{"compound": "CdGa4Sb4Se", "space_group": "R3m", "system": "at 300 K", "method": "r2SCAN+rVV10", "lattice thermal conductivity [W/(m K)]": 11, "isotopically pure lattice thermal conductivity [W/(m K)]": 11, "lattice thermal conductivity in 100 nm grains [W/(m K)]": 5.0, "lattice thermal diffusivity [mm²/s]": 7.8, "isochoric heat capacity [MJ/(m³ K)]": 1.39, "heat capacity weighted anharmonic linewidth percent of frequency": 0.92}
{"compound": "Cs2WS4", "space_group": "Pnma", "system": "at 300 K", "method": "r2SCAN+rVV10", "lattice thermal conductivity [W/(m K)]": 0.45, "isotopically pure lattice thermal conductivity [W/(m K)]": 0.45, "lattice thermal conductivity in 100 nm grains [W/(m K)]": 0.39, "lattice thermal diffusivity [mm²/s]": 0.39, "isochoric heat capacity [MJ/(m³ K)]": 1.15, "heat capacity weighted anharmonic linewidth percent of frequency": 5.4}
{"compound": "S4SeTe2Y4", "space_group": "C2/m, #12", "system": "600 K", "method": "r2SCAN+rVV10", "lattice thermal conductivity (a) [W/(m K)]": 1.5, "lattice thermal conductivity (b) [W/(m K)]": 1.4, "lattice thermal conductivity (c) [W/(m K)]": 1.5}
{"compound": "AlCrNiO4", "space_group": "P4122, #91", "system": "300 K", "method": "r2SCAN+U", "lattice thermal conductivity (a) [W/(m K)]": 44, "lattice thermal conductivity (b) [W/(m K)]": 44, "lattice thermal conductivity (c) [W/(m K)]": 44}
{"compound": "B2Fe3O6", "space_group": "Pnnm, #58", "system": "300 K", "method": "r2SCAN+U", "lattice thermal conductivity [W/(m K)]": 4.6, "isotopically pure lattice thermal conductivity [W/(m K)]": 4.7, "lattice thermal conductivity in 100 nm grains [W/(m K)]": 3.5, "lattice thermal diffusivity [mm²/s]": 1.6, "isochoric heat capacity [MJ/(m³ K)]": 2.81, "heat capacity weighted anharmonic linewidth percent of frequency": 2.8}
{"compound": "CdCl2-type Cl2Ni", "space_group": "R-3m, #166", "system": "300 K", "method": "r2SCAN+U+rVV10", "lattice thermal conductivity (a) [W/(m K)]": 15, "lattice thermal conductivity (b) [W/(m K)]": 15, "lattice thermal conductivity (c) [W/(m K)]": 1.5}
{"compound": "chalcopyrite ZnGeAs2", "space_group": "I-42d", "system": "at 300 K", "method": "r²SCAN", "lattice thermal conductivity (a) [W/(m K)]": 19, "lattice thermal conductivity (b) [W/(m K)]": 19, "lattice thermal conductivity (c) [W/(m K)]": 20, "expt.": "thermal conductivity = 0.11 W/(cm K) (300 K)"}
{"compound": "CsO6Te2", "space_group": "R-3m, #166", "system": "600 K", "method": "r²SCAN", "lattice thermal conductivity (a) [W/(m K)]": 1.5, "lattice thermal conductivity (b) [W/(m K)]": 1.5, "lattice thermal conductivity (c) [W/(m K)]": 1.5}
{"compound": "Li2O", "space_group": "P42/mnm, #136", "system": "300 K", "method": "r²SCAN", "lattice thermal conductivity [W/(m K)]": 21, "isotopically pure lattice thermal conductivity [W/(m K)]": 21, "lattice thermal conductivity in 100 nm grains [W/(m K)]": 17, "lattice thermal diffusivity [mm²/s]": 6.6, "isochoric heat capacity [MJ/(m³ K)]": 3.11, "heat capacity weighted anharmonic linewidth percent of frequency": 1.7}
{"compound": "YBiSe3", "space_group": "R3m", "system": "at 300 K", "method": "r2SCAN+rVV10", "lattice thermal conductivity (a) [W/(m K)]": 3.9, "lattice thermal conductivity (b) [W/(m K)]": 3.9, "lattice thermal conductivity (c) [W/(m K)]": 1.2}
{"compound": "GaO6SbTi", "space_group": "P42nm, #102", "system": "600 K", "method": "r²SCAN", "lattice thermal conductivity (a) [W/(m K)]": 6.1, "lattice thermal conductivity (b) [W/(m K)]": 6.1, "lattice thermal conductivity (c) [W/(m K)]": 6.9}
{"compound": "Cr2Cs2Se6U", "space_group": "C2/m, #12", "system": "600 K", "method": "r2SCAN+rVV10", "lattice thermal conductivity [W/(m K)]": 0.72, "isotopically pure lattice thermal conductivity [W/(m K)]": 0.72, "lattice thermal conductivity in 100 nm grains [W/(m K)]": 0.62, "lattice thermal diffusivity [mm²/s]": 0.52, "isochoric heat capacity [MJ/(m³ K)]": 1.39, "heat capacity weighted anharmonic linewidth percent of frequency": 4.1}
{"compound": "MnGaAlO4", "space_group": "Cmcm", "system": "at 600 K", "method": "r2SCAN+U", "lattice thermal conductivity [W/(m K)]": 6.8, "isotopically pure lattice thermal conductivity [W/(m K)]": 6.8, "lattice thermal conductivity in 100 nm grains [W/(m K)]": 5.3, "lattice thermal diffusivity [mm²/s]": 2.0, "isochoric heat capacity [MJ/(m³ K)]": 3.35, "heat capacity weighted anharmonic linewidth percent of frequency": 3.2}
{"compound": "NbO6ScSn", "space_group": "P42nm, #102", "system": "300 K", "method": "r²SCAN", "lattice thermal conductivity [W/(m K)]": 12, "isotopically pure lattice thermal conductivity [W/(m K)]": 12, "lattice thermal conductivity in 100 nm grains [W/(m K)]": 7.5, "lattice thermal diffusivity [mm²/s]": 4.6, "isochoric heat capacity [MJ/(m³ K)]": 2.61, "heat capacity weighted anharmonic linewidth percent of frequency": 1.9}
{"compound": "cubic O3Sc2", "system": "300 K", "method": "r²SCAN", "lattice thermal conductivity [W/(m K)]": 14, "isotopically pure lattice thermal conductivity [W/(m K)]": 14, "lattice thermal conductivity in 100 nm grains [W/(m K)]": 8.2, "lattice thermal diffusivity [mm²/s]": 5.4, "isochoric heat capacity [MJ/(m³ K)]": 2.63, "heat capacity weighted anharmonic linewidth percent of frequency": 1.2, "expt.": "thermal conductivity = 16.5 W/(m K) (295 K)"}
{"compound": "GaO4PdZn", "space_group": "C2/m, #12", "system": "600 K", "method": "r²SCAN", "lattice thermal conductivity [W/(m K)]": 4.2, "isotopically pure lattice thermal conductivity [W/(m K)]": 4.2, "lattice thermal conductivity in 100 nm grains [W/(m K)]": 3.3, "lattice thermal diffusivity [mm²/s]": 1.2, "isochoric heat capacity [MJ/(m³ K)]": 3.53, "heat capacity weighted anharmonic linewidth percent of frequency": 6.2}